r2SCAN gives Mg3La3Pt2Ag (space group P-62m) a mean atomic volume of 24.2 A^3/atom.

PET-OMat-S (machine-learned potential) gives Ge7Si2C (space group R3m) a mean atomic volume of 20.6 A^3/atom.

r2SCAN predicts that WPd8 (space group I4/mmm) has a mean atomic volume of 14.9 A^3/atom.

r2SCAN gives spinel ZnTi2O4 (-2% biaxial strain in the (111) plane) a mean atomic volume of 10.6 A^3/atom.

HISS gives LuZnSn2 (space group P4/nmm) a mean atomic volume of 22.3 A^3/atom.

HISS predicts that CaIn2Sb (space group P4/mmm) (at 1.5 GPa) has a mean atomic volume of 26.2 A^3/atom.

PBEsol gives CrIr2Te4 (space group C2/m) a mean atomic volume of 22.3 A^3/atom.

MACE-MPA-0 (machine-learned potential) gives Ta3FeCo7Sn (space group R3m) (at 12 GPa) a mean atomic volume of 12.3 A^3/atom.

CHGNet 0.3.0 (machine-learned potential) gives In4Al3P5As2 (space group R3m) a mean atomic volume of 24.4 A^3/atom.

PET-OMat-S (machine-learned potential) gives Mn3Si2Te6 (space group P-31c) (remark: not the ground state) a mean atomic volume of 28.2 A^3/atom.

HSE06 gives rock salt CdS (space group Fm-3m) (+2.4% biaxial strain in the (111) plane) a mean atomic volume of 20.9 A^3/atom. Experiment gives unstrained CdS (F-43m) a volume of 24.81 Å³/atom (diffraction).

r2SCAN gives Sn2Ge3C (space group Cm) a mean atomic volume of 22.1 A^3/atom.